Computed values

an optimally tuned hybrid with spin-orbit coupling gives MgCdSi<sub>2</sub>As<sub>4</sub> [I-4] a calculated energy band gap of 1.94 eV.
DD-RSH-CAM with spin-orbit coupling predicts that CuAl<sub>3</sub>As<sub>2</sub>Se<sub>2</sub> [P-4m2] has a calculated energy band gap of 2.36 eV.
r²SCAN+rVV10 gives BaAg<sub>2</sub>GeS<sub>4</sub> [I-42m] a calculated energy band gap of 0.99 eV. As measured, it has a band gap of 2.12 eV (tetragonal).
HSE06 gives Mg<sub>6</sub>SeS<sub>5</sub> [C2/m] a calculated energy band gap of 3.54 eV.
HSE06+D3 predicts that Al<sub>2</sub>GeSe [I-42d] has a calculated energy band gap of 1.74 eV.
r²SCAN gives La2CuGa [Pmmn] a calculated energy band gap of 0.00 eV.
r²SCAN gives La<sub>3</sub>InTe<sub>6</sub> [Cmc2<sub>1</sub>] a calculated energy band gap of 1.27 eV.
HSE06 predicts that Ba<sub>4</sub>Hf<sub>3</sub>TiO<sub>12</sub> [P4/mmm] has a calculated energy band gap of 3.33 eV.
G0W0 with spin-orbit coupling predicts that Cd<sub>2</sub>ZnTe<sub>3</sub> [Cc] has a calculated energy band gap of 1.72 eV.
HSEsol gives Mg<sub>5</sub>Te<sub>4</sub>S [I-4m2] a calculated energy band gap of 2.99 eV.
HSE06 gives BaZrTe<sub>3</sub> [Pnma] a calculated energy band gap of 0.31 eV.
HSE06 gives double perovskite strontium copper tellurate a calculated energy band gap of 3.11 eV.
r²SCAN gives Ag<sub>2</sub>CdGeTe<sub>2</sub>Se<sub>2</sub> [C2] a calculated energy band gap of 0.50 eV.
DD-RSH-CAM with spin-orbit coupling predicts that CaRh<sub>2</sub>O<sub>4</sub> [Pnma] has a calculated energy band gap of 3.40 eV.
HSE06 predicts that Pb2MgO5 [Cmcm] has a calculated energy band gap of 1.44 eV.
HSE06 predicts that Sr<sub>4</sub>SbI<sub>5</sub> [C2/m] has a calculated energy band gap of 2.17 eV.
HSE06 gives Cs3KS4 [Pmm2] a calculated energy band gap of 2.68 eV.
HSE06 gives Hg<sub>8</sub>Te<sub>7</sub>Se [F-43m] a calculated energy band gap of 0.00 eV.
optB86b-vdW gives alpha-gold monoselenide a calculated energy band gap of 0.00 eV. Experimentally, AuSe (α, C2/m) has a band gap of 0.6 eV (bulk).
HSE06 gives Li<sub>11</sub>TiSb<sub>5</sub> [Cm] a calculated energy band gap of 0.61 eV.
HSE06 predicts that Zn<sub>2</sub>InGaO<sub>5</sub> [P6<sub>3</sub>/mmc] has a calculated energy band gap of 3.07 eV. Experimentally, it has a band gap of 3.16 eV (powder, diffuse reflectance).
HSE06 predicts that Sr<sub>5</sub>Ga<sub>6</sub>O<sub>14</sub> [P2<sub>1</sub>/c] has a calculated energy band gap of 4.76 eV.
HSE06+D3 gives CaBi<sub>2</sub>Te<sub>4</sub> [R-3m] a calculated energy band gap of 1.09 eV.
HSE06 gives chalcopyrite MgGeSb<sub>2</sub> a calculated energy band gap of 1.00 eV.
revTPSS predicts that Ta<sub>3</sub>Al [Cmcm] has a calculated energy band gap of 0.00 eV. Measurements on Ta3Al (phase not stated) find a band gap of 0 eV (metallic, no gap).
HSE06 gives Ag<sub>2</sub>PtF<sub>6</sub> [P-31m] a calculated energy band gap of 3.45 eV.
HSE06 predicts that YWB<sub>4</sub> [Pbam] has a calculated energy band gap of 0.41 eV.
HSE06 gives CrVO4-type indium vanadate a calculated energy band gap of 4.70 eV.
HSE06 gives CsErZnTe<sub>3</sub> [Cmcm] (remark: 4f levels left out) a calculated energy band gap of 2.14 eV. Experiment gives it a band gap of 2.12 eV (approximate value).
an optimally tuned hybrid with spin-orbit coupling predicts that Zr<sub>3</sub>SnO<sub>8</sub> [Fmm2] has a calculated energy band gap of 5.54 eV.
DD-RSH-CAM with spin-orbit coupling predicts that AlGeTe [R-3m] has a calculated energy band gap of 1.43 eV.
HSE06 gives LiLa(CN2)2 [P21/m] a calculated energy band gap of 4.27 eV.